Simulation summary

Ti3CoNi4Si4 [Pm], neutral Ni vacancy (site 2 of 4), 24-atom cell by DFT-r2SCAN -> density of states within about 0.4 eV of the Fermi energy 0.748 states/eV per atom
Au1 La1 [Cmcm], (010) face, t$_{film}$ = 5.7 Å by revPBE -> workfunction 1.62 eV
ordered In$_{0.5}$Ga$_{0.5}$N [Pmc2$_1$], (010) face, t$_{film}$ = 5.8 Å by PBE+D3 (remark: doubtful: it includes the strain energy of another functional's geometry) -> surface energy σ 1.61 J/m^2
WS2 [P63/mmc], sheet, 2 layers by PBE0@PBE -> E$_{vac}$ − E$_{CBM}$ 3.31 eV [lab value: WS2 (R3m): electron affinity 3.62 eV (film, 1 layer, inverse photoemission with UPS)]
SnSb2Te4, Ti substituting for Sb in a sheet, 1 in 8 by DFT-r2SCAN (remark: doubtful: the run may have ended in a false, metastable or unconverged electronic or spin state) -> largest on-site spin moment 0.947 μB
TiVSi4 [Amm2] by MACE-MPA-0 (machine-learned potential) -> bulk modulus 126 GPa
strontium sulfite (SrSO$_3$) [P2$_1$/m] by DFT-PBEsol -> lattice parameter a 4.403 Å, unit-cell parameter b 5.250 Å, c-axis length 6.255 Å
B1 Be2 Cs1 F2 O3 [R32], silicon replacing boron (SiB), substitution level 1/4 by DFT-PBE -> total spin magnetic moment of the cell 1 μB, largest on-site spin moment 0.087 μB
K1 Pb2 [Fd$\bar{3}$m] by DFT-PBEsol (remark: doubtful: the k-mesh, or the interpolation on it, may be too coarse) -> density of states within about 0.4 eV of the Fermi energy 0.387 states/eV per atom
wurtzite H$_4$NF, silicon replacing nitrogen (SiN), substitution level 1/6 by WC -> calculated widest gap in the density of states around E$_F$ 5.405 eV, calculated gap between the highest occupied and lowest unoccupied levels 0.000 eV
As1 Ga1 In2 P2 [Imm2], (010) face, t$_{film}$ = 12.3 Å by DFT-r2SCAN -> E$_{vac}$ − E$_{CBM}$ 3.91 eV
BeLa3PS4 [P-43m], silver at the beryllium position, 1 out of 4 by DFT-PBEsol -> lattice parameter a 6.115 Å, average of the 4 shortest interatomic distances from the doping site 2.393 Å, volumetric strain based on volume per atom 2.071 %
cubic diamond (carbon), (110) face, slab thickness 3.8 Å, H-passivated by HSE06@PBE -> E$_{vac}$ − E$_{CBM}$ 0.89 eV
Al4 Ni3 [C2/m], (001) face, t$_{film}$ = 9.0 Å by DFT-PBE -> calculated energy gap 0.00 eV
ordered Cd$_{0.5}$Hg$_{0.5}$S [R3m] by HSE06@PBE -> calculated energy gap 1.09 eV
rhodochrosite (manganese(II) carbonate) [R$\bar{3}$c], gallium replacing manganese (GaMn), substitution level 1/8 by DFT-PBEsol -> ΔE$_{sub}$ 1.29 eV